First-principles data

[DFT-HSE06] ScInAl2O6 (space group Cm, #8): calculated minimum direct band gap = 5.032 eV
[DFT-PBEsol] MgAsP (space group C222, #21), sheared by +1.5% between the [001] and [010] axes: calculated minimum direct band gap = 0.938 eV
[DFT-HSE06] fluorite calcium difluoride, under uniaxial strain of -1% in the [111] direction: calculated minimum direct band gap = 9.633 eV, hole conductivity effective mass (directional harmonic mean) = 1.952 m_e, strain energy = 0.380 meV per atom, uniaxial stress (tension positive) = -0.886 GPa [expt.: unstrained CaF2 (Fm-3m): smallest direct gap = 12.1 eV (far-UV reflectance)]
[HSE06+D3] HfTiSnS6 (space group R-3), +2.25% uniaxial strain along [11-20], other dimensions held: calculated minimum direct band gap = 1.503 eV, strain energy = 3.878 meV per atom, uniaxial stress (tension positive) = 2.656 GPa
[DFT-HSE06] cubic Pb2ScNbO6 (space group Fm-3m): calculated minimum direct band gap = 3.666 eV, hole conductivity effective mass (directional harmonic mean) = 0.453 m_e [expt.: Pb2ScNbO6 (alloy, Pm-3m): band gap = 3.2 eV (optical absorption edge)]
[DFT-HSE06] Mo3Se2S2Te2 (space group Cm, #8), 3 GPa: calculated minimum direct band gap = 1.554 eV, hole conductivity effective mass (directional harmonic mean) = 0.788 m_e
[r²SCANh] C10H6N2Se2 (space group P-1): calculated minimum direct band gap = 0.824 eV
[SCAN0] TlGaSSe (space group P6_3mc, #186): calculated minimum direct band gap = 1.762 eV
[DFT-HSE06] chalcopyrite CdGeAs2 (space group I-42d): calculated minimum direct band gap = 0.475 eV [expt.: band gap = 0.57 eV]
[DFT-HSE06] Pb2MgCdSn2Se6 (space group C2, #5), -1.5% biaxial strain in (010), no Poisson relaxation: calculated minimum direct band gap = 0.738 eV, strain energy = 5.045 meV per atom, mean in-plane normal stress in the tension-positive convention = -2.044 GPa
[HSE06+D3] C24H18N6 (space group P-1), +2.4% biaxial strain in the (010) plane, other dimensions held: calculated minimum direct band gap = 0.619 eV
[PBE0] CuAg3Cd2Ge2S2Te6 (space group P1, #1), 8 GPa: calculated minimum direct band gap = 1.919 eV
[DFT-HSE06] CsRb3Cd4O2Se4 (space group P1, #1): calculated minimum direct band gap = 2.424 eV
[r²SCANh+SOC] GeH2Br2 (dibromogermane) (space group C2/m, #12): calculated minimum direct band gap = 3.485 eV
[MGGAC] C4H4N8O2 (space group P2_1/c, #14): calculated minimum direct band gap = 2.755 eV
[DFT-r2SCAN] Ba2PbZr3O9 (space group C2, #5), +2.4% (100) biaxial strain: calculated minimum direct band gap = 4.055 eV
[DFT-PBEsol] Mg2Cd2ZnTe5 (space group Cm, #8): calculated minimum direct band gap = 1.334 eV
[DFT-r2SCAN] InB3N4 (space group Amm2, #38): calculated minimum direct band gap = 0.981 eV
[HSE12s] C10H8Br2Fe (space group P2_1, #4), 1 GPa: calculated minimum direct band gap = 5.526 eV
[WC] beta-nickelous oxalate: calculated minimum direct band gap = 1.000 eV
[DFT-HSE06] CdPb3Se2Te2 (space group R3m, #160), same cell size and shape as MgPb3Se2Te2: calculated minimum direct band gap = 1.105 eV
[DFT-HSE06] Zn2SnSiO6 (space group R3, #146): calculated minimum direct band gap = 4.094 eV, Voigt–Reuss–Hill shear modulus = 112.2 GPa, isotropic Young's modulus in the Voigt–Reuss–Hill (VRH) scheme = 289.8 GPa, C11 = 427.7 GPa, C12 = 179.0 GPa, C13 = 140.5 GPa
[GW (G0W0@r²SCAN)] Ga3Al2P4Sb (space group Imm2, #44), +4.5% (001) biaxial strain: calculated minimum direct band gap = 1.344 eV
[B3PW91] Mg8TiSi3S16 (space group Pm, #6): calculated minimum direct band gap = 3.705 eV
[DFT-HSE06] spinel ZnGa2O4 (space group Fd-3m), +1.6% uniaxial strain along [001]: calculated minimum direct band gap = 4.507 eV, strain energy = 1.176 meV per atom, uniaxial stress (tension positive) = 2.426 GPa
[DD-PBE0] NaLiHfF6 (space group P312, #149): calculated minimum direct band gap = 13.45 eV
[EV93] RuIn3 (space group P4_2/mnm, #136), +1.5% biaxial strain in (110), no Poisson relaxation: calculated minimum direct band gap = 0.648 eV
[DSH] WMoAs2Br2 (space group P3m1, #156), +2% (0001) biaxial strain: calculated minimum direct band gap = 1.270 eV
[HSE06+D3] Sc4S4TeSe (space group C2/m, #12): calculated minimum direct band gap = 2.132 eV
[HSE03] AsF3 (space group P63/mmc): calculated minimum direct band gap = 4.686 eV, hole conductivity effective mass (directional harmonic mean) = 1.291 m_e, median photon energy hν for optical transitions = 7.564 eV
[DFT-PBEsol] SnPb4S2Te3 (space group I4mm, #107) (remark: doubtful: the gap is so narrow that the bands may be crossed or inverted): calculated minimum direct band gap = 0.068 eV
[DFT-HSE06] AlB4N5 (space group I-4, #82), under uniaxial strain of +3% in the [001] direction: calculated minimum direct band gap = 5.777 eV, hole conductivity effective mass (directional harmonic mean) = 0.566 m_e, strain energy = 10.21 meV per atom, uniaxial stress (tension positive) = 16.92 GPa